DFT results

Crystal; Symmetry; System; measured; Theory; Remark; Calculated minimum direct energy gap [eV]
ThGeO4; I4_1/amd, no. 141; uniaxially strained by -2% along [100]; -; r2SCAN; -; 4.799
AlGa2P3; Cm, no. 8; -; -; WC; -; 1.667
TiSi2C3; P3m1, no. 156; -; -; HSEsol; -; 1.314
Ba2ScTaO6; P4/mmm; +1.5% uniaxial strain along [100]; unstrained Ba2ScTaO6 (Fm-3m): band gap 4.66 eV (powder, diffuse reflectance); HSE06; -; 2.521
HgZnMgTe3; Imm2, no. 44; -; -; HSE06@PBE; -; 1.537
SnSiSe4; C2, no. 5; -; -; PBEsol; -; 0.950
CuPt-ordered AlGaAs2; -; uniaxially strained by +1.5% along [0001]; -; PBEsol0; doubtful: the k-mesh, or the interpolation on it, may be too coarse; 2.237
zinc-blende ZnSe; F-43m; +0.5% biaxial strain in the (001) plane; unstrained ZnSe (F-43m): band gap 2.7 eV (bulk); GW (G0W0@PBEsol); -; 2.011
HgPb3S2Se2; Cm, no. 8; -; -; r2SCAN; -; 1.311
Ga2Al3P3As2; R3m; +1.5% biaxial strain in the (0001) plane, other dimensions held; -; PBE; -; 1.022
AlBNP; P-6m2, no. 187; -; -; LDA; doubtful: the gap is so narrow that the bands may be crossed or inverted; 0.412
TiZrSr2O6; I4/m, no. 87; -; -; HSE06; -; 4.285